First-principles data

With r²SCAN, we obtain for C40 WSi2 a unit-cell edge length a of 4.582 Å, a lattice parameter c of 6.609 Å, a density ρ of 9.948 g/cm3, an average distance from each atom to its closest neighbor of 2.563 Å and a minimum nearest-neighbour distance for W of 2.576 Å. Measurements on it find a = 4.614, c = 6.414 Å (CrSi2 type, hexagonal, 300 K) and a density of 10.12 g/cm³ (CrSi2 type (C40), X-ray density).
With WC, we obtain for the Ag-Cu-Sn compound AgCuSn2 in Pnnm an atomic volume of 20.9 Å^3/atom.
With PBEsol, we obtain for the Mn-Fe-Al compound MnFeAl2 in P4/mmm a magnetization M of 0.63 Bohr magnetons per atom. Measurements on MnFeAl2 (alloy, Pm-3m) find a saturation moment per atom of 0.44 μB (2 K, SQUID).
Calculations on ordered Hf0.25Zr0.75Si in Pmmm with PET-OMAD-S (machine-learned potential) yield an atomic volume of 17.4 Å^3/atom.